First-principles data

At the DFT (r2SCAN) level, zinc-blende GaP (F-43m) shows an elastic shear modulus of 58 GPa and a Young's modulus of 142 GPa. As measured, it has a shear modulus of 55.3 GPa (isotropic average of measured elastic constants) and a Young's modulus of 142.9 GPa (zincblende, isotropic polycrystal average).

At the DFT (r2SCAN) level, PbCu2FeTe4 (I-42m) shows an elastic shear modulus of 16 GPa and a Young's modulus of 42 GPa.

According to DFT (r2SCAN), PbHf(BO3)2 (R-3) has an elastic shear modulus of 50 GPa and a Young's modulus of 130 GPa.

At the DFT (r2SCAN) level, AcAlO3 (Pm-3m) shows an elastic shear modulus of 135 GPa and a Young's modulus of 331 GPa.

At the DFT (r2SCAN) level, Hf2TaB6 (P6/mmm) shows an elastic shear modulus of 236 GPa and a Young's modulus of 550 GPa.

According to DFT-LDA, Rb3Ga2As2 (Immm) has an elastic shear modulus of 12 GPa and a Young's modulus of 30 GPa.

At the r²SCAN+rVV10 level, Sc4TiN5 (I4/mmm) shows an elastic shear modulus of 181 GPa and a Young's modulus of 430 GPa.

At the DFT (r2SCAN) level, BeHfTe (P4/nmm) shows an elastic shear modulus of 24 GPa and a Young's modulus of 59 GPa.

At the DFT (r2SCAN) level, Sc4TaN5 (C2/m) shows an elastic shear modulus of 183 GPa and a Young's modulus of 439 GPa.

According to r²SCAN+rVV10, ThCuPO (P4/nmm) has an elastic shear modulus of 83 GPa and a Young's modulus of 211 GPa.

According to r²SCAN+rVV10, Sb8Se3S9 (P-1) has an elastic shear modulus of 16 GPa and a Young's modulus of 41 GPa.

According to DFT (r2SCAN), Y2AgAl3 (R-3m) has an elastic shear modulus of 54 GPa and a Young's modulus of 134 GPa.

According to DFT (r2SCAN), HfMoC2 (P63/mmc) has an elastic shear modulus of 210 GPa and a Young's modulus of 512 GPa.

At the r²SCAN+rVV10 level, Cu2BeSiS4 (I-4) shows an elastic shear modulus of 48 GPa and a Young's modulus of 123 GPa.

According to r²SCAN+U, Li5Ni5Sn2O12 (C2) has an elastic shear modulus of 83 GPa and a Young's modulus of 209 GPa.

At the r²SCAN+U level, infinite-layer BaCuO2 shows an elastic shear modulus of 63 GPa and a Young's modulus of 159 GPa.

According to DFT (r2SCAN), Pt7In (Fm-3m) has an elastic shear modulus of 56 GPa and a Young's modulus of 156 GPa.

At the DFT (PBEsol) level, cubic Laves phase CaRh2 shows an elastic shear modulus of 55 GPa and a Young's modulus of 147 GPa.

According to DFT (r2SCAN), Ni5Zn2Sn (Cmmm) has an elastic shear modulus of 67 GPa and a Young's modulus of 178 GPa.

According to r²SCAN+rVV10, Sc2AsSe (P63/mmc) has an elastic shear modulus of 61 GPa and a Young's modulus of 150 GPa.

At the r²SCAN+rVV10 level, Sb3O4Cl (P2/c) shows an elastic shear modulus of 20 GPa and a Young's modulus of 51 GPa.

At the DFT (r2SCAN) level, Mg6GeO8 (Fm-3m) shows an elastic shear modulus of 113 GPa and a Young's modulus of 272 GPa.

According to DFT (r2SCAN), SrRh3Si2 (Imma) has an elastic shear modulus of 86 GPa and a Young's modulus of 218 GPa.

At the DFT (r2SCAN) level, Mg2ZnAl3 (R-3m) shows an elastic shear modulus of 27 GPa and a Young's modulus of 71 GPa.